Crystal  Symmetry  Case  Functional  Computed minimum vertical band gap [eV]  expt.
PbZnSSe  Pmm2  -  rSCAN  0.769  -
cubic cesium germanium iodide  -  -  HSE06@PBE  0.841  CsGeI3 (R3m): band gap 1.6 eV
ordered SnS1.25Se0.75  Cm  -1% biaxial strain parallel to (001)  GGA-PBEsol  0.430  unstrained SnS1.25Se0.75 (alloy, P-3m1): optical gap 1.71 eV (300 K, piezoreflectance)
Al2PAs  Cm  -0.5% uniaxial strain along [100]  LAK  2.466  -
wurtzite magnesium oxide  P63mc  uniaxial strain ε = +1.6% along [11-20]  GGA-PBEsol  3.247  unstrained MgO (rock-salt, Fm-3m): band gap 7.8 eV (approximate)
CdAs  Pbca  -  r²SCAN  0.826  -
BaCaZr2O6  Pm  -  revTPSS  3.590  -
GaAlN2  P3m1  +2% biaxial strain in the (0001) plane, other dimensions held  PBE+D3(BJ)  2.351  -
portlandite CaH2O2  -  +1.5% biaxial strain parallel to (0001)  PBE+D3(BJ)  4.193  -
SnZn3Ti4O12  Im-3  -  HSE06  2.284  -
lithium orthoantimonate  Pmn21  -  HSEsol  4.409  -
LuAP  C2/m  -  GGA-PBEsol  4.177  -
Al4TeSeS2  P3m1  +1.5% biaxial strain parallel to (0001)  GW (G₀W₀@PBE)  2.341  -
niobium pentoxide  Pbam  -  r²SCAN  3.062  Nb2O5 (orthorhombic, Pbam): band gap 3.5 eV
GeZnO2  P21/m  with the lattice vectors of SnZnO2  HSE06  1.994  -
AuScSn2O6  Pmm2  -  LDA (VWN)  1.046  -